AlTi8Nb8Sb7O48 (P1) by r²SCANh → computed band gap with spin-orbit coupling 3.33 eV, density 5.24 g/cm³, energy above competing phases 38 meV/atom
calcium copper fluoride CaCuF4 (I4/mcm), (101) face by r²SCAN+U+rVV10 → surface energy 0.86 J/m2
zinc vanadium oxide Zn2V4O9 (P-1) by r²SCAN+U+rVV10 → volume 10.0 Å³/atom
Y2Ag2InSn intermetallic (P3m1), (10-13) face by r²SCAN+rVV10 → surface energy 1.31 J/m2
Li4Ni3V3Sb2O16 (Cm) by r²SCAN+U → computed least direct gap 1.04 eV
orthorhombic Bi2SiO5 (Cmc21) by r2SCAN (remark: no self-trapped carrier was found) → electron self-trapping energy 0.00 eV
CuAlGeTe4 (I-4) by r²SCAN+rVV10 → density 5.48 g/cm³, energy above competing phases -2 meV/atom, cohesive energy 3.37 eV/atom
MgAgAs-type ScAuSn by HSE06 → volume 22.5 Å³/atom; vs measured: volume 22.04 Å³/atom (diffraction)